First-principles data

1. NbO2 in I41/a, tetragonal: PBE0@PBE calculated band gap 1.66 eV; vs lab value: NbO2 (distorted rutile, body-centred tetragonal, I41/a): band gap 0.88 eV (film, resistance versus temperature)
2. MnN in I-4m2: LAK calculated band gap 0.00 eV
3. Mo2SSe3 in P-3m1, trigonal: PBE+D3(BJ) calculated band gap 0.42 eV
4. rutile TiO2 in P42/mnm, tetragonal, +0.5% biaxial strain in the (001) plane: GW (G₀W₀@PBE) calculated band gap 3.17 eV; vs lab value: unstrained TiO2 (rutile, P42/mnm): band gap 3.0 eV (direct)
5. NaLi5P2 in P3m1, trigonal, +2% biaxial strain in the (0001) plane, other dimensions held: GGA-PBEsol calculated band gap 0.91 eV
6. RbGeBr2I in P4/mmm, tetragonal: HSE06 hybrid DFT calculated band gap 0.79 eV
7. BaSrZr2O6 in Amm2, +4.5% shear strain between [010] and [001]: HSE06@PBE calculated band gap 5.30 eV
8. HfF2Br2 in Cmmm, orthorhombic: HSE06 hybrid DFT calculated band gap 3.73 eV
9. WMoO6 in Amm2, -1% biaxial strain in the (001) plane: HSE06@PBE calculated band gap 3.09 eV
10. c-BN, -2.4% biaxial strain in the (001) plane, other dimensions held: GW (G₀W₀@PBE) calculated band gap 5.90 eV; vs lab value: unstrained BN (cubic (zincblende), F-43m): band gap 6.0 eV (indirect)
11. tiemannite (HgSe), at 1 GPa: r2SCAN meta-GGA calculated band gap 0.00 eV; vs lab value: HgSe (F-43m) at ambient pressure: band gap 0.0 eV (zero-gap material)
12. Fe3Co4Ni2Sn3 in P-3m1, trigonal: GGA-PBE calculated band gap 0.00 eV
13. KAlTe2 in I4/mcm, tetragonal, -1% biaxial strain in the (001) plane: PBE0 calculated band gap 2.99 eV
14. Pb2MoO5 in C2/m, monoclinic, +3% uniaxial strain along [100]: HSE06@PBE calculated band gap 3.89 eV; vs lab value: unstrained Pb2MoO5 (C2/m): band gap 4.25 eV (single crystal, optical absorption edge)
15. TlIn3PAs3 in Amm2, orthorhombic: r2SCAN meta-GGA calculated band gap 0.00 eV
16. CdN2 in I4/mmm, tetragonal: r2SCAN meta-GGA calculated band gap 3.45 eV